DFT (PBE) predicts that BiO2Rb (space group C2/c) has a calculated smallest direct gap of 2.181 eV. DFT (PBEsol) predicts that BiNaO6Zr2 (space group Fm-3m) has a calculated smallest direct gap of 0.834 eV. PBE0 gives CLi4O6Zr (space group C2) a calculated smallest direct gap of 6.987 eV. HSE06@PBE gives ilmenite-type magnesium metagermanate (space group R-3) (+1.5% strain along [11-20], no Poisson relaxation) a calculated smallest direct gap of 5.907 eV. In experiments on unstrained MgGeO3 (Pbca), the optical gap is 5.68 eV (polycrystal, 295 K, diffuse reflectance). MS2 predicts that Cd3Hg2Te5 (space group I-4m2) has a calculated smallest direct gap of 0.285 eV. HSE06 hybrid DFT gives Cu4Na2S3 (space group C2/m) (+2.4% (010) biaxial strain, out-of-plane dimension fixed) a calculated smallest direct gap of 0.710 eV. DFT-LDA gives BiGaSe2Te (space group R3m) (remark: doubtful: the gap is so narrow that the bands may be crossed or inverted) a calculated smallest direct gap of 0.807 eV. PBE0@PBE predicts that cubic SrZrO3 (space group Pm-3m) has a calculated smallest direct gap of 6.285 eV. HSEsol gives N2PbZr (space group P3m1) (6 GPa) a calculated smallest direct gap of 1.157 eV. HSE06@PBE predicts that InAl2N3 (space group Cm) has a calculated smallest direct gap of 2.913 eV. HSE06@PBE gives Ge3O8Si (space group R-3) (-3% (10-10) biaxial strain, out-of-plane dimension fixed) a calculated smallest direct gap of 4.381 eV. DFT (PBEsol) gives CsGa6Rb (space group Cm) ([010], [100] shear strain component = +1.8%) a calculated smallest direct gap of 0.482 eV.